Calculated properties

With DFT (LDA), we obtain for cubic SnPu [Fm$\bar{3}$m] (remark: not the ground state) a volume of 28.7 Å³/atom.

Calculations on trigonal Hf$_3$VS$_4$Te$_4$ [P3m1] with rVV10 yield an energy of formation of -1.08 eV/atom.

With DFT (r2SCAN), we obtain for orthorhombic AgIrHf [Cmcm] a density of states within about 0.2 eV of the Fermi level of 0.389 states/eV per atom, a shear modulus (Hill average) of 55.05 GPa, a Young's modulus (Hill average) of 149.7 GPa, a Poisson's ratio (Hill average) of 0.360, a longitudinal speed of sound in a polycrystal of 4.086 km/s and a transverse speed of sound in a polycrystal of 1.913 km/s.

With BEEF-vdW, we obtain for tetragonal ZnCu$_2$Mn [P4/mmm] (-0.5% biaxial strain parallel to (001)) a net moment of 0.00 μB/atom.

Experimentally, unstrained Al2Ti5C3 (R-3m) has a = 3.064, c = 48.23 Å (powder, X-ray diffraction). Calculations on Al$_2$Ti$_5$C$_3$ MAX phase (+1% biaxial strain parallel to (11$\bar{2}$0)) with DFT (r2SCAN) yield a lattice constant a of 3.084 Å, a lattice constant c of 49.01 Å, a density of 4.093 g/cm³, a mean distance to the nearest neighbour of 2.263 Å, a shortest distance from Ti to its first shell of neighbours of 2.071 Å and a longest distance from Ti to its first shell of neighbours of 2.211 Å.

With rVV10, we obtain for trigonal Hf$_3$Se$_2$Te$_4$ [P$\bar{3}$m1] a volume of 29.4 Å³/atom.

With SevenNet-0 (machine-learned potential), we obtain for orthorhombic Cd$_2$MgSeTe$_2$ [Immm] a shear modulus (Hill average) of 16.80 GPa, a Young's modulus (Hill average) of 45.36 GPa, a Poisson's ratio (Hill average) of 0.350, a longitudinal speed of sound in a polycrystal of 3.461 km/s, a transverse speed of sound in a polycrystal of 1.663 km/s and an elastic Debye temperature of 186.6 K.

Calculations on trigonal AlCuF$_6$ [P$\bar{3}$] (-2.4% biaxial strain parallel to (0001)) with hybrid DFT (HSE06) (remark: doubtful) yield a net moment of 0.08 μB/atom.

With DFT (r2SCAN), we obtain for ScAuSnS3 [Cmcm] (on the lattice of YAuSnS3) a calculated band gap of 1.00 eV.

Calculations on tetragonal Pb$_2$CaS$_3$ [I4/mmm] with DFT (r2SCAN) yield a hole mass (harmonic mean over directions) of 0.215 m_e.

Calculations on trigonal Ti$_2$VSi$_3$C$_6$ [P3m1] (under 4 GPa pressure) with DFT-PBEsol yield a volume of 11.1 Å³/atom.

Calculations on tetragonal NiPt$_3$ [P4/mmm] (uniaxial strain ε = +1.6% along [001]) with AM05 yield a net moment of 0.39 μB/atom.